Calculated properties

cubic MgTaRuAu [F-43m, no. 216] was studied in vdW-DF3-opt2, where its volume equals 16.3 Å³ per atom.

monoclinic C22H18B2 [P21/c, no. 14] (at 4 GPa) was studied in rVV10, where its electron effective mass equals 1.45 electron masses.

hexagonal Pt2Zn4InSi [P-6m2, no. 187] was studied in r²SCAN, where its volume equals 16.4 Å³ per atom.

Within PBEsol, tetragonal neptunium [P4/nmm, no. 129] (+2% biaxial strain in the (001) plane) is found to have a lowest optical phonon at the zone centre (negative if imaginary) of 67.82 cm⁻¹.

Within PBEsol, tetragonal Y4CGa2 [I4/mmm, no. 139] (on the lattice of Y4CSn2) is found to have a density of states within about 0.2 eV of the Fermi level of 0.794 states/eV per atom.

Within PBEsol, monoclinic Y2S2Se [C2/m, no. 12] is found to have a volume of 26.1 Å³ per atom.

Within LDA, monoclinic LiSeAsS [Cm, no. 8] is found to have an electron effective mass of 0.08 electron masses.

cubic TiPdPb [F-43m, no. 216] was studied in PBEsol (remark: doubtful), where its static dielectric constant equals 31.9.

Within rVV10, MoSeTe [P3m1] is found to have a calculated band gap of 0.00 eV.

monoclinic SnZrS2Se2 [C2/m, no. 12] was studied in BEEF-vdW, where its density of states within about 0.2 eV of the Fermi level equals 0.178 states/eV per atom.

Experimentally, MnSi (P213) has a saturation moment per atom of 0.2 μB (cubic B20, single crystal, SQUID magnetometry). FeSi-type manganese monosilicide was studied in PBEsol, where its magnetic moment equals 0.46 μB per atom.

Within HSE06, tetragonal LiAg2TaSe4 [I-4, no. 82] (-4.5% uniaxial strain along [100]) is found to have a lattice constant c of 11.90 Å, a density of 5.714 g/cm³, a mean distance to the nearest neighbour of 2.488 Å, a shortest distance from Li to its first shell of neighbours of 2.553 Å, a longest distance from Li to its first shell of neighbours of 2.560 Å and a mean transverse strain of 1.844 %.

Within HSE06, monoclinic CrV3P4 [Pm, no. 6] (+2% biaxial strain in the (001) plane) is found to have a calculated band gap of 0.00 eV.

Within r²SCAN, cubic Cs2RbAsF6 [Fm-3m, no. 225] is found to have a volume of 20.9 Å³ per atom.

Experiment gives unstrained SiO2 (hexagonal, P3121) a band gap of 8.9 eV (direct). Within HSE06@PBE, high quartz (silica) (+1.6% uniaxial strain along [0001], other dimensions held) is found to have a calculated band gap of 7.44 eV.

Experimentally, unstrained C9H5N (P-1) has a volume of 11.57 Å³/atom (173 K, diffraction). C9H5N [P-1] (-1.5% biaxial strain in the (010) plane) was studied in r²SCAN+rVV10, where its volume equals 10.5 Å³ per atom.

Within N12, rhombohedral Hg4SSe2Te [R3m, no. 160] (+1.5% biaxial strain in the (10-10) plane) is found to have an energy relative to the unstrained cell of 2.358 meV/atom and a mean in-plane stress, positive in tension of 0.927 GPa.

Within PET-OMat-S (machine-learned potential), tetragonal CrMn2AuN [P4/mmm, no. 123] is found to have a volume of 12.5 Å³ per atom.

Measurements on unstrained NaUO4 (R-3m) find a volume of 13.28 Å³/atom (diffraction). Within rVV10+SOC, rhombohedral NaUO4 [R-3m, no. 166] (+3.6% biaxial strain in the (0001) plane) is found to have a volume of 13.9 Å³ per atom.

Within LDA (VWN), D022 niobium trialuminide [I4/mmm, no. 139] (-1% biaxial strain in the (110) plane) is found to have a density of states within about 0.2 eV of the Fermi level of 0.161 states/eV per atom and a mean Fermi velocity of 2.887 10⁵ m/s.

hexagonal PtAg3 [P63/mmc, no. 194] (started as Cmcm) was studied in r²SCAN, where its bulk modulus equals 116 GPa.

Within MACE-MPA-0 (machine-learned potential), monoclinic Pb5Se5Te [C2/m, no. 12] is found to have a lowest optical phonon at the zone centre (negative if imaginary) of -27.37 cm⁻¹.

When unstrained MgMoO4 (C2/m) is measured, the volume is 13.23 Å³/atom (293 K, diffraction). β-magnesium molybdate (+1.5% uniaxial strain along [100]) was studied in SevenNet-l3i5 (machine-learned potential), where its volume equals 14.1 Å³ per atom.

trigonal La2Au6Zn [P-3m1, no. 164] was studied in PBEsol, where its formation energy equals -0.59 eV per atom.

Within HSE12s, rhombohedral Sc4PtNi2Al [R-3m, no. 166] (-1.5% biaxial strain in the (0001) plane) is found to have a density of states within about 0.2 eV of the Fermi level of 0.493 states/eV per atom, an energy relative to the unstrained cell of 4.740 meV/atom and a mean in-plane stress, positive in tension of -2.941 GPa.

Na3AuTe2 [I4132] (+3.6% uniaxial strain along [111], other dimensions held) was studied in mBEEF, where its calculated smallest direct gap equals 2.657 eV.

Within optPBE-vdW, monoclinic NbAu6Ag [C2/m, no. 12] is found to have a formation energy of -0.05 eV per atom.

tetragonal MnNi2Bi [P4/mmm, no. 123] was studied in SOGGA11, where its calculated band gap equals 0.00 eV.

Within r²SCAN, CsV2S2O [P4/mmm] is found to have a volume of 19.9 Å³ per atom.

Y2PdAg [Fm-3m] was studied in WC, where its lowest optical phonon at the zone centre (negative if imaginary) equals 54.63 cm⁻¹.

monoclinic Cd4Mg2SeTe5 [Cm, no. 8] (on the lattice of Hg4Mg2SeTe5) was studied in N12, where its hole mass (harmonic mean over directions) equals 0.233 m_e.

Within r²SCAN, Sc4SbTe4 [C2/m] (-1% uniaxial strain along [001]) is found to have a volume of 27.9 Å³ per atom.